DFT results

In experiments on Zn2TiO4 (P4322), the volume is 10.81 Å³/atom (diffraction). When Zn₂TiO₄ [Fd3̄m] is calculated with vdW-DF3-opt2, the V/N is 11 Å3/atom. When MgCuAl [P6̄2m] is calculated with r²SCAN+SOC, the V/N is 16 Å3/atom. We ran r²SCAN on Al2B3N5 [I-4m2] (at 10 GPa) and found that its V/N is 7 Å3/atom. When Ru₅CoAl₆ [P4/mmm] is calculated with r²SCAN, the V/N is 13 Å3/atom. We ran HSE on MAX-phase V₂GaC and found that its V/N is 12 Å3/atom. We ran MACE-MPA-0 (machine-learned potential) on ScAuO₂ [P6₃/mmc] and found that its V/N is 14 Å3/atom. We ran PET-OMAD-S (machine-learned potential) on CaIn2GaAl [I-4m2] and found that its V/N is 24 Å3/atom. When ordered In₀.₂₅Ga₀.₇₅Te₀.₅S₀.₅ [P3m1] (external pressure of 3 GPa) is calculated with DFT-LDA, the V/N is 24 Å3/atom. When In3AlP3As [Amm2] is calculated with r²SCAN, the V/N is 25 Å3/atom. We ran r²SCAN on Nb₄CuGa [I422] and found that its V/N is 17 Å3/atom. As measured, unstrained Bi2O3 (Pccn) has a volume of 17.62 Å³/atom (293 K, diffraction). When epsilon-Bi₂O₃ (under biaxial strain of +1.5% in the (100) plane) is calculated with GGA-PBEsol, the V/N is 18 Å3/atom. We ran rev-vdW-DF2 on LuIrSi₃ [I4mm] and found that its V/N is 17 Å3/atom. When Janus SnSSe [P3m1] (under uniaxial strain of +3% in the [112̄0] direction) is calculated with DFT-LDA, the V/N is 23 Å3/atom. As measured, SrSnO3 (Pnma) has a volume of 13.07 Å³/atom (diffraction). When tetragonal perovskite SrSnO₃ is calculated with HSE, the V/N is 13 Å3/atom. Experimentally, Ga2O3 (C2/m) has a volume of 10.44 Å³/atom (273 K, diffraction). When β-Ga₂O₃ [C2/m] is calculated with SevenNet-l3i5 (machine-learned potential), the V/N is 11 Å3/atom. We ran SCAN+rVV10 on Na4KH5 [R-3m] and found that its V/N is 15 Å3/atom.